First-principles data

Compound  Space group  System  Functional  Remark  Result  experiment
MgTi2O4  I4/mmm  -  DFT (PBEsol)  -  net magnetization 0.28 μB per atom  -
B2 NiAl  -  at the lattice parameters of AlCu  DFT (PBEsol)  -  DOS near EF (about ±0.2 eV) 0.459 states/eV per atom; avg. Fermi velocity vF 6.911 10⁵ m/s; largest atomic spin magnetic moment 0.000 μ_B  -
NiCoSi4  C2/m  -  PET-MAD-S 1.6 (machine-learned potential)  -  V/N 12.6 Å³/atom  -
Al4SiO8  C2/m  under an applied pressure of 1.5 GPa  vdW-DF-C09  -  V/N 9.6 Å³/atom  -
Zn4SiIBr3  P-43m  -  DFT (PBE)  doubtful: it includes the strain energy of another functional's geometry  formation energy per atom -0.06 eV per atom  -
ordered Sc0.5Ga0.5N  P4/mmm  at the lattice parameters of ScAlN2  HSE06 hybrid DFT  -  calculated minimum direct band gap 1.977 eV  -
Zn2CdSSe2  Cm  uniaxial [100] strain of +1%, laterally clamped  HSE06@PBE  -  calculated minimum direct band gap 1.810 eV  -
PtMg3Se2Te2  Pmmm  -  PET-OMat-S (machine-learned potential)  -  V/N 23.2 Å³/atom  -
PbRbI2Br  P4/mmm  -  DFT (PBEsol)  -  B0 19 GPa  -
PdAu  R-3m  +3.6% biaxial strain in the (10-10) plane, other dimensions held  TPSS  -  avg. Fermi velocity vF 5.071 10⁵ m/s  -
GaScO3  Pm-3m  -  MACE-MPA-0+D3(BJ) (machine-learned potential)  -  formation energy per atom -2.25 eV per atom  -
VSSe  -  two-dimensional crystal, biaxial in-plane strain ε = -1%  DFT (PBE)  doubtful  VBM depth below vacuum 5.85 eV  -
SnMn5Ge2  Pbam  -  DFT (PBE)  -  largest atomic spin magnetic moment 2.620 μ_B  -
Al3YLa2O9  Cmmm  (001) biaxial strain, ε = +1.2%  DFT (PBE)  -  strain energy Es 3.269 meV atom⁻¹; mean in-plane stress σ∥ (positive = tensile) 4.227 GPa  -
Mo2WTa2C5  P3m1  -  PET-OMAD-S (machine-learned potential)  -  formation energy per atom -0.26 eV per atom  -
ordered Si0.5Ge0.3Sn0.2  R3m  -  DFT (PBEsol)  -  V/N 23.2 Å³/atom  -
ordered Zr0.5Ti0.5O2  Pc  -  DFT (PBE)  -  density ρ 5.014 g/cm3; mean nearest-neighbor separation 1.924 Å; lattice constant a 4.999 Å; cell parameter along the b axis 5.001 Å; lattice parameter c 5.413 Å; lattice angle β of the conventional cell 96.33 degrees  Zr0.5Ti0.5O2 (orthorhombic, Pbcn): density 5.06 g/cm³
TaTiSi4  C2/m  -  DFT (PBE)  -  calculated bandgap energy 0.00 eV  -
Fe2Ni  I4/mmm  -  MEAM (force field)  -  Voigt–Reuss–Hill shear modulus 60.89 GPa; VRH-averaged elastic modulus E 163.6 GPa; Poisson's ratio νH in the Hill approximation 0.343; aggregate compressional wave velocity VP 5.604 km s⁻¹; vt (polycrystal) 2.738 km s⁻¹; θD^el 404.4 K  Fe2Ni (alloy, Fm-3m): Debye temperature 372.7 K (from elastic constants, from ultrasonic elastic constants at 298 K)
CoPd  Pm-3m  -  DFT (PBEsol)  -  V/N 12.8 Å³/atom  -
ordered Hf0.5Zr0.5O2  R-3m  at the lattice parameters of HfTiO4  LDA+U  -  electron effective mass 0.72 m0  -
TaVSe5  Pmn21  -  DFT (PBE)  -  density ρ 4.260 g/cm3; mean nearest-neighbor separation 2.331 Å; lattice constant a 4.657 Å; cell parameter along the b axis 6.973 Å; lattice parameter c 15.04 Å; average Se-site bond length (first coordination sphere) 2.473 Å  -
Ba2TiPbO6  P4/mmm  -  SevenNet-0 (machine-learned potential)  -  lowest ω_opt(Γ) (< 0 if imaginary) -315.6 cm⁻¹  -
Zr2LaKO6  I-42m  -  HSE06 hybrid DFT  -  calculated minimum direct band gap 5.449 eV  -
ZrHfPbBaO6  Pmmm  uniaxial [010] strain of +2%, laterally clamped  rSCAN  -  calculated bandgap energy 3.81 eV  -
MoNb  Cmmm  -  DFT (PBE)  -  lowest ω_opt(Γ) (< 0 if imaginary) 189.4 cm⁻¹  -
CuNi  Pmmn  -  MACE-MPA-0 (machine-learned potential)  -  V/N 11.3 Å³/atom  -
cubic perovskite CdRbCl3  -  -  DFT (PBE)  without LO-TO splitting  highest Γ-point phonon frequency 222 cm⁻¹  -
Ga3Pd5  Pbam  -  DFT (PBE)  -  density ρ 10.23 g/cm3; mean nearest-neighbor separation 2.579 Å; lattice constant a 5.542 Å; cell parameter along the b axis 10.74 Å; lattice parameter c 4.043 Å; ⟨dNN⟩ (Ga site, 12-fold coordination) 2.807 Å  a = 5.42, b = 10.51, c = 4.03 Å (diffraction, on the paper's own axes)
Cs2Ba2Cl3Br3  Pmm2  on the lattice of Cs2Pb2Cl3Br3  DFT (PBEsol)  doubtful  mh* (harmonic average over directions) 0.986 m0  -
WTiSi2  R-3m  -  PET-OMat-S (machine-learned potential)  -  lowest ω_opt(Γ) (< 0 if imaginary) 109.7 cm⁻¹  -
WC2  P6222  -  AM05  -  formation energy per atom 1.17 eV per atom  -